DFT results

compound	symmetry	case	experimental value	theory	remark	result
Ga5AlPN2As3	Pm	-	-	DFT (PBEsol)	-	bulk modulus B 91 GPa
Th2FeReB8	Amm2	-	-	optB86b-vdW	-	magnetic moment 0.14 μB/atom
NiRu	R-3m	(11-20) face, 3.9 Å film	-	DFT (PBE)	-	surface formation energy 2.53 J/m²
TaS2	-	neutral S-site vacancy in a sheet, 36-atom cell	-	DFT (r2SCAN)	-	thickness excluding van der Waals radii 3.350 angstrom; mean outward displacement of first-shell atoms from the defect site 0.457 angstrom; largest displacement magnitude among host-lattice atoms 0.474 angstrom
InAlPAs	R3m	(11-20) face, 4.1 Å film	-	DFT (PBE)	-	VBM depth below vacuum 5.57 eV
GeSb2STe3	R3m	two-dimensional (2D) nanosheet, 1 layer	-	vdW-DF-cx	-	calculated minimum direct band gap 0.441 eV
Ag3Pb3AuSb	Pmm2	-	-	revPBE	-	density of states within about 0.4 eV of the Fermi energy 0.348 states/eV per atom
NaTl	-	thin (001)-oriented layer, about 8 Å thick, with Rb for the outermost Na	-	LDA (VWN)	-	density of states within about 0.2 eV of the Fermi energy 0.736 states/eV per atom
HfSiC2	P3m1	Si-site Ga (site 2 of 2), 1 in 8	-	hybrid DFT (HSE06)	-	calculated maximum gap around the Fermi energy 0.783 eV; calculated energy gap between occupied and unoccupied states 0.362 eV; net magnetic moment of the simulation cell (spin only) 0.999 μ_B; largest local spin magnetic moment μ_spin 0.208 μ_B
tetragonal ZrAl3	-	(100) face, 6.0 Å film	-	SevenNet-0 (machine-learned potential)	-	surface formation energy 1.56 J/m²
In2AlAs2Sb	Imm2	(100) face, 4.4 Å film	-	DFT (LDA)	-	electron affinity 3.93 eV
GeO2	P43212	(100) face, 7.5 Å film	bulk GeO2 (rutile, P42/mnm): band gap = 4.68 eV (10 K, optical absorption)	hybrid DFT (HSE06)	-	calculated energy band gap 4.47 eV
ordered NaBr0.5Cl0.5	P4/mmm	-	-	MACE-MPA-0 (machine-learned potential)	-	Debye temperature derived from elastic moduli 249.8 K
In3Ga3Sb5As	Cm	-	-	DFT (r2SCAN)	doubtful: so small a gap may close between the k-points	calculated energy band gap 0.06 eV
LiYAlSi2	Imm2	neutral Li-on-Al antisite, 35-atom cell	-	DFT (PBE)	-	density of states within about 0.4 eV of the Fermi energy 0.445 states/eV per atom
ordered Cd0.5Zn0.5Se	P3m1	(11-20) face, 8.4 Å film	-	HSE06@PBE	-	VBM depth below vacuum 6.47 eV